Crystal; Space group; Case; Theory; Remark; Result; measured
In5Sb3Se3; Pmm2; -; hybrid DFT (HSE06); -; theoretical VBM–CBM gap 0.43 eV; -
LiPd2Au9; P-3m1; -; DFT (r2SCAN); without LO-TO splitting; maximum zone-center phonon frequency (no LO-TO splitting) 273 cm-1; -
2H-CuYO2; P63/mmc; (0001) biaxial strain, ε = -0.5%; MACE-MPA-0 (machine-learned potential); -; "ΔE vs. the undeformed cell 0.451 meV per atom; average of the two in-plane principal stresses (tension taken as positive) -0.912 GPa"; -
Rh7Ti; Fm-3m; (001) biaxial strain, ε = +3%; PET-MAD-S 1.6 (machine-learned potential); -; "ΔE vs. the undeformed cell 25.21 meV per atom; average of the two in-plane principal stresses (tension taken as positive) 9.180 GPa"; -
AlScCs2Te4; C2; -; DFT (LDA); -; E_f -1.00 eV/atom; -
W5Ti3; Pmm2; -; PET-OMAD-S (machine-learned potential); -; minimum optical phonon frequency ω_min at the Γ point (imaginary modes negative) 110.0 cm-1; -
tetragonal CHN; I4mm; at 1.5 GPa; TASK; -; theoretical lowest direct band-gap energy E_dir 7.937 eV; -
RhTi2; I4/mmm; -2% axial strain in the [001] direction; revTPSS; -; "N(E) within ~0.2 eV of EF 0.478 states/eV per atom; ⟨vF⟩ 4.013 10⁵ m/s; ΔE vs. the undeformed cell 4.414 meV per atom; uniaxial stress (+ tensile, − compressive) -3.920 GPa"; -
Al2CoIr; Fm-3m; at the lattice parameters of IrRhAl2; DFT (r2SCAN); -; net spin moment 0.15 μB per atom; -
AlTi3CN MAX phase; P-3m1; -; DFT (r2SCAN); -; "unit cell dimension a 3.035 angstrom; c-axis length 18.48 angstrom; density 4.430 g/cm³; average nearest-neighbor distance 2.210 angstrom"; AlTi3CN (hexagonal, P63/mmc): density = 4.5 g/cm³ (polycrystal, experimental density)
VRh4; I4/m; -; DFT (r2SCAN); -; "density 11.34 g/cm³; average nearest-neighbor distance 2.639 angstrom; unit cell dimension a 5.951 angstrom; c-axis length 3.824 angstrom; ⟨dNN⟩ (V site, 12-fold coordination) 2.671 angstrom"; -
Ag2ScNaCl6; R3; -; DFT (r2SCAN); -; volume per atom 23.9 Å^3/atom; -
ZnMg4S3Se2; R3m; -; DFT (LDA); doubtful: it includes the strain energy of another functional's geometry; E_f -1.27 eV/atom; -
Nb2TaZrN4; Pmm2; -; DFT (PBEsol); -; E_f -1.43 eV/atom; -
Sn3Ti2S4Se6; P3m1; at the lattice parameters of Hf2Sn3S4Se6; rev-vdW-DF2; doubtful: the gap is so narrow that the bands may be crossed or inverted; theoretical lowest direct band-gap energy E_dir 0.060 eV; -
Zn4BeSSe4; R3m; -; HSE12s; -; "theoretical lowest direct band-gap energy E_dir 2.882 eV; hole effective mass (harmonic mean over directions) 0.353 m_0"; -
Y2HfN3; P-3m1; -; hybrid DFT (HSE06); -; minimum optical phonon frequency ω_min at the Γ point (imaginary modes negative) 109.8 cm-1; -
YMg5Pd3Zn3; Imm2; -; PET-OMat-S (machine-learned potential); -; minimum optical phonon frequency ω_min at the Γ point (imaginary modes negative) -28.15 cm-1; -
RuNiCaSi2; I-4m2; -; hybrid DFT (HSE06); without LO-TO splitting; maximum zone-center phonon frequency (no LO-TO splitting) 407 cm-1; -
TiHfSe2Te2; Pm; at the lattice parameters of HfZrSe2Te2; r²SCAN+D3(BJ); -; N(E) within ~0.2 eV of EF 0.254 states/eV per atom; -
half-Heusler PtMgSb; -; -; optB88-vdW; -; theoretical VBM–CBM gap 0.00 eV; -
SrMgNH; R3m; -; TPSS; doubtful; hole effective mass (harmonic mean over directions) 1.477 m_0; -
Ni2AgGa2; P-3m1; -; RPA@PBEsol; doubtful: it includes the strain energy of another functional's geometry; E_f -0.13 eV/atom; -
BiLi6Sb; P4/mmm; -; PBEsol+D3(BJ); doubtful: it includes the strain energy of another functional's geometry; energy relative to the composition-weighted average of Li3Sb and Li3Bi in their Fm-3m forms 0.657 meV per atom; -
BeSr2Sb2; Cmc21; -; PET-OMat-S (machine-learned potential); -; "Hill-averaged shear modulus GH 16.14 GPa; Hill Young's modulus EH 41.45 GPa; Poisson's ratio νH in the Hill approximation 0.284; aggregate compressional wave velocity VP 3.496 km s⁻¹; shear sound speed (polycrystalline) 1.920 km s⁻¹; Debye temperature (elastic) 199.8 K"; -
CdZnSrF6; P312; (0001) biaxial strain, ε = +2%; MN15; -; theoretical VBM–CBM gap 8.15 eV; -
GaCu2Zr; P63/mmc; -; MACE-MPA-0 (machine-learned potential); without LO-TO splitting; maximum zone-center phonon frequency (no LO-TO splitting) 205 cm-1; -
CuAuCo; P3m1; -; MACE-MPA-0 (machine-learned potential); without LO-TO splitting; maximum zone-center phonon frequency (no LO-TO splitting) 219 cm-1; -
TiPtNiZn; I-4m2; -; vdW-DF-cx; -; volume per atom 13.5 Å^3/atom; -
Mg2BaSe2S; Imm2; -; DFT (LDA); doubtful: it includes the strain energy of another functional's geometry; energy relative to the composition-weighted average of BaMg2S3 and BaMg2Se3 in their Immm forms 0.462 meV per atom; -
rhombohedral bismuth telluride; -; -1.5% axial strain in the [11-20] direction; rVV10; -; volume per atom 36.0 Å^3/atom; unstrained Bi2Te3 (R-3m): volume = 33.95 Å³/atom (diffraction)
YSc4AlN6; P-3m1; -; DFT (r2SCAN); -; bulk elastic modulus 208 GPa; -